DFT results

We ran MACE-MPA-0 (machine-learned potential) on antifluorite Rb2S (Fm-3m) (-3% biaxial strain in the (001) plane) (remark: without LO-TO splitting) and found that its top optical phonon is 146 cm-1.
When Heusler Co2FeSi is calculated with PBE (remark: without LO-TO splitting), the top optical phonon is 313 cm-1.
We ran SevenNet-l3i5 (machine-learned potential) on KTlBr2 (P-3m1) (on the lattice of KTlI2) (remark: without LO-TO splitting) and found that its top optical phonon is 77 cm-1.
We ran PBEsol on TlAlPAs (R3m) (remark: without LO-TO splitting) and found that its top optical phonon is 408 cm-1.
When InGa7Se8 (P3m1) is calculated with PET-OMAD-S+D3(BJ) (machine-learned potential) (remark: without LO-TO splitting), the top optical phonon is 304 cm-1.
When Zn2HgSTe2 (P3m1) is calculated with PBE (remark: without LO-TO splitting), the top optical phonon is 250 cm-1.
When platinum(II) sulfide (PtS) (P4_2/mmc) (+1.5% biaxial strain in the (100) plane) is calculated with rev-vdW-DF2 (remark: without LO-TO splitting), the top optical phonon is 447 cm-1.
We ran PBEsol on wurtzite GaAs (P63mc) (remark: without LO-TO splitting) and found that its top optical phonon is 268 cm-1. When GaAs (P63mc) is measured, the highest zone-centre phonon is 267 cm⁻¹ (nanostructure, Raman scattering at room temperature).
We ran SevenNet-l3i5 (machine-learned potential) on ordered In0.5Al1.5O3 (Cm) (remark: without LO-TO splitting) and found that its top optical phonon is 842 cm-1.
We ran PET-OMAD-S (machine-learned potential) on In3Sn (Cmmm) (+1.5% biaxial strain in the (010) plane) (remark: doubtful: it relaxed to a cell whose proportions differ from the given one's by over 8%; without LO-TO splitting) and found that its top optical phonon is 112 cm-1.
When Ti3MoSi4 (Pmmm) (-2.25% biaxial strain in the (010) plane) is calculated with PET-OMat-S (machine-learned potential) (remark: without LO-TO splitting), the top optical phonon is 444 cm-1.
When cubic potassium germanium iodide is calculated with PBEsol (remark: without LO-TO splitting), the top optical phonon is 79 cm-1.